Crystal & Space group & Case & Theory & Remark & Result & observed \\
\hline
cubic ruthenium ditelluride & - & at a pressure of 2 GPa & PBEsol & doubtful: two programs disagree under PBEsol & average DOS within approximately ±0.4 eV of the Fermi level 0.639 states/eV per atom & - \\
O8SiSnZn4 & I-4 & - & LDA & doubtful & reciprocal of the direction-averaged inverse hole effective mass 3.042 m_0 & - \\
AsCl5Cs2 & I4mm & - & PET-MAD-S 1.6 (machine-learned potential) & - & formation enthalpy -1.61 eV/atom & - \\
cubic Laves phase Co2Yb & - & +3% isotropic strain within the (001) plane & r²SCAN & - & softest optical mode frequency at q = 0 (negative if unstable) 113.5 cm-1 & - \\
B3 quicklime & - & - & PBEsol+D3(BJ) & - & atomic volume 17.1 Å³ per atom & CaO (Fm-3m): volume 13.97 Å³/atom (293 K, diffraction) \\
KHCl2 & I4/mcm & - & PET-MAD-S 1.6 (machine-learned potential) & - & softest optical mode frequency at q = 0 (negative if unstable) 74.18 cm-1 & - \\
MgHgZn2S4 & R3m & - & MACE-MPA-0 (machine-learned potential) & - & c44 19.87 GPa; Hill-averaged Poisson ratio 0.328; longitudinal wave velocity of the polycrystalline aggregate 4.481 km/s; transverse sound velocity vt of the polycrystalline aggregate 2.270 km/s; Debye temperature ΘD from the average sound velocity 267.9 K & - \\
Cl4K2Te & I4/mmm & - & PBEsol & - & Debye temperature ΘD from the average sound velocity 163.5 K & - \\
calcium trisulfide & Aea2 & - & r²SCAN & - & atomic volume 22.4 Å³ per atom & - \\
AgO2Rb & Cmcm & - & r2SCAN+D4 & - & mean clamped-ion dielectric constant 3.856; direction-averaged n(0) 1.964 & - \\
ordered Si0.5Ge0.5 & P63mc & - & PBE0-1/3 & - & computed electronic band gap 2.11 eV & Si0.5Ge0.5 (alloy, amorphous): optical gap 1.45 eV (film, hydrogenated a-Si,Ge:H, about 50 at.% Ge, glow discharge, Tauc plot) \\
Co8N & Fm-3m & - & PBEsol & - & average DOS within approximately ±0.2 eV of the Fermi level 1.116 states/eV per atom; spin polarization near the Fermi level -54.15 %; G_VRH 114.4 GPa; aggregate Young's modulus Y (VRH) 297.5 GPa; c11 369.4 GPa; c12 189.0 GPa & - \\
Br5Ca2CdI & Cm & +2.4% strain along the [010] axis, no transverse cell relaxation & rVV10 & - & softest optical mode frequency at q = 0 (negative if unstable) 30.31 cm-1 & - \\
CdMn2O6Ti & R3 & using the CdMn2SnO6 cell parameters & PBEsol & - & magnetization M 0.80 μB per atom & - \\
Sn3As2SeS5 & P1 & +1% biaxial strain in the (010) plane & PBEsol & - & unit-cell edge length a 6.607 angstrom; unit-cell parameter b 6.736 angstrom; unit cell dimension c 7.102 angstrom; D_calc 4.483 g/cm3; average nearest-neighbor distance 2.457 angstrom; shortest center-to-vertex distance in the As coordination polyhedron 2.274 angstrom & - \\
ilmenite-type magnesium metasilicate & - & uniaxial strain ∥ [1-100]: +1.5% & mBJ & - & computed minimum direct energy gap 8.068 eV & unstrained MgSiO3 (enstatite, Pbca): band gap 8.8 eV (300 K, normal-incidence specular reflectance) \\
AsB3N2 & I-4m2 & - & HSE06 & - & computed minimum direct energy gap 2.002 eV & - \\
Mo2TiSi3 & Amm2 & - & HSE06 & without LO-TO splitting & highest Γ-point phonon frequency 408 cm-1 & - \\
CaLa2O6Ti & R3 & using the CaLa2HfO6 cell parameters & HSE06 & - & computed minimum direct energy gap 5.166 eV & - \\
TaCu & Cmmm & on the lattice of TaAl & HSE06 & - & computed electronic band gap 0.00 eV & - \\
CaCdF6Rb2 & Fm-3m & - & r²SCAN & - & atomic volume 17.4 Å³ per atom & - \\
IrKS2 & R3m & uniaxial strain ∥ [0001]: -1.5% & MS0 & - & computed minimum direct energy gap 1.713 eV & - \\
NbMnAl2 & Imm2 & - & HSE06 & - & atomic volume 13.9 Å³ per atom & - \\
F6RhSb & R-3 & - & PBEsol & - & static relative permittivity 12.4 & - \\
ferrous sulfide & P63/mmc & - & PBEsol & - & average DOS within approximately ±0.2 eV of the Fermi level 1.047 states/eV per atom & - \\
Ag2CaIn & Fm-3m & - & HISS & - & computed electronic band gap 0.00 eV & - \\
ScW & P4/nmm & - & HSE12s & - & computed electronic band gap 0.00 eV & - \\
Al3AsGaSb3 & Pmm2 & +1.5% isotropic strain within the (100) plane & revTPSS & - & strain energy per atom 4.506 meV per atom; average of the two in-plane principal stresses (tension taken as positive) 1.736 GPa & - \\
GaRhF6 & R-3 & - & WC & doubtful & reciprocal of the direction-averaged inverse hole effective mass 6.350 m_0 & - \\
C15 Cr2Ti & - & under biaxial strain of +3% in the (001) plane, other dimensions fixed & revTPSS & - & average DOS within approximately ±0.2 eV of the Fermi level 0.565 states/eV per atom; strain energy per atom 30.53 meV per atom; average of the two in-plane principal stresses (tension taken as positive) 12.74 GPa & - \\
Cd3HgO4 & Pm-3m & - & TASK & - & average DOS within approximately ±0.2 eV of the Fermi level 0.090 states/eV per atom & - \\
Sn4AsI5 & C2/m & - & rev-vdW-DF2 & - & formation enthalpy -0.64 eV/atom & - \\